Experimentally, PtFe (P4/mmm) has a net moment of 1.7 μB/atom. Calculations on L10 PtFe (space group P4/mmm) with LAK (remark: not the ground state) yield a magnetic moment per atom of 0.0 μB/atom.

With r2SCAN, we obtain for Nb2GaC MAX phase (space group P63/mmc) (-0.5% uniaxial strain along [0001]) an atomic volume of 14 Å³ per atom.

Measurements on AlFe (Pm-3m) find a volume of 12.32 Å³/atom (diffraction). With r2SCAN, we obtain for AlFe (space group Pnma) (remark: doubtful) an atomic volume of 13 Å³ per atom.

When unstrained MgSiO3 (clinoenstatite, P21/c) is measured, the refractive index is 1.66 (at 589 nm). With HSE06+BSE, we obtain for MgSiO3 post-perovskite (space group Cmcm) ((001)-plane biaxial strain: -3%) a reflectivity R(λ = 589 nm) of 8.481 %, a refractive index at 589 nm of 1.822, a refractive index at 193 nm of 2.060 and an absorption index k at 193 nm of 0.000.

With PBEsol, we obtain for FeCsI3 (space group P63/mmc) (ferromagnetic) (remark: without LO-TO splitting) a highest phonon wavenumber at q = 0 (without LO–TO splitting) of 148 cm⁻¹.

Calculations on Rh2FeTe4 (space group P-1) with PBEsol yield a magnetic moment per atom of 0.0 μB/atom.

With HSE06+D3, we obtain for C6H18Si2Te (space group C2/c) an atomic volume of 11 Å³ per atom.

With PBEsol, we obtain for GaZnGd (space group P63/mmc) a DOS within ~0.2 eV of E_F of 0.498 states/eV per atom, a near-E_F spin polarization of -15.11 % and a maximum site-projected spin moment of 6.870 Bohr magnetons.

With r2SCAN+rVV10, we obtain for Zn4AuAgCu6 (space group I4/mmm) a DOS within ~0.4 eV of E_F of 0.261 states/eV per atom.

Calculations on Sn2Pb4Se5Te (space group P3m1) (applied [1-100]–[11-20] shear of +1.2%) with HSE06 yield a calculated electronic band gap of 0.3 eV.

With r2SCAN, we obtain for Sr4N2HCl (space group R-3m) an average electron effective mass of 0.81 m_0.

Calculations on CdHgSeTe (space group P3m1) with WC (remark: doubtful: it includes the strain energy of another functional's geometry) yield a formation energy from the elements of -0.3 eV atom⁻¹.

With r2SCAN, we obtain for SnZn2SiAs4 (space group I-42m) a formation energy from the elements of -0.3 eV atom⁻¹.

Calculations on TiNi7 (space group P-6m2) with SevenNet-l3i5 (machine-learned potential) yield a C44 of 56.45 GPa, a Poisson's ratio (Voigt–Reuss–Hill average) of 0.349, a longitudinal sound speed in the polycrystalline material of 5.745 km s⁻¹, a transverse elastic wave velocity in the polycrystal of 2.770 km s⁻¹ and an elastic Debye temperature θ_D of 414.8 K.

With PBEsol, we obtain for BiTaLi6O8 (space group Fmm2) (uniaxially strained by -2% along [010]) an average electron effective mass of 0.98 m_0.

With r2SCAN+rVV10, we obtain for BSe (space group P63/mmc) a formation energy from the elements of 1.0 eV atom⁻¹.

Measurements on TiSrP2O8 (C2/c) find a volume of 12.90 Å³/atom (293 K, diffraction). Calculations on TiSrP2O8 (space group C2/c) with r2SCAN yield an atomic volume of 13 Å³ per atom.

With r2SCAN, we obtain for ordered AlP0.2As0.8 (space group R-3m) (uniaxially strained by +2.4% along [0001]) a unit-cell edge length a of 3.654 Å, a cell length c of 46.56 Å, a ρ of 4.308 g cm⁻³, a mean nearest-neighbour (NN) spacing of 2.602 Å, a shortest As–neighbor distance in the first coordination shell of 2.618 Å and a maximum first-shell bond length around arsenic of 2.658 Å.

Calculations on C2H12Tl2N2 (space group P21/c) with PBEsol+D3(BJ) yield a calculated electronic band gap of 3.5 eV.

Calculations on Ba3SnTe3S (space group Cm) with r2SCAN (remark: doubtful) yield a m_h* (harmonic average over directions) of 3.372 m_0.

Experiment gives unstrained MnS2 (Pa-3) a volume of 18.76 Å³/atom (diffraction). With r2SCAN+rVV10, we obtain for MnS2 (space group P63mc) ((0001)-plane biaxial strain: -1.2%) an atomic volume of 18 Å³ per atom.

With PBEsol, we obtain for Ru4Fe3Si (space group I4/mmm) an atomic volume of 12 Å³ per atom.

With HLE17, we obtain for KNaSe (space group P4/nmm) an average electron effective mass of 0.33 m_0.

Calculations on PdZrSi (space group Pnma) ((001)-plane biaxial strain: +1.5%) with HSE06 yield an atomic volume of 17 Å³ per atom.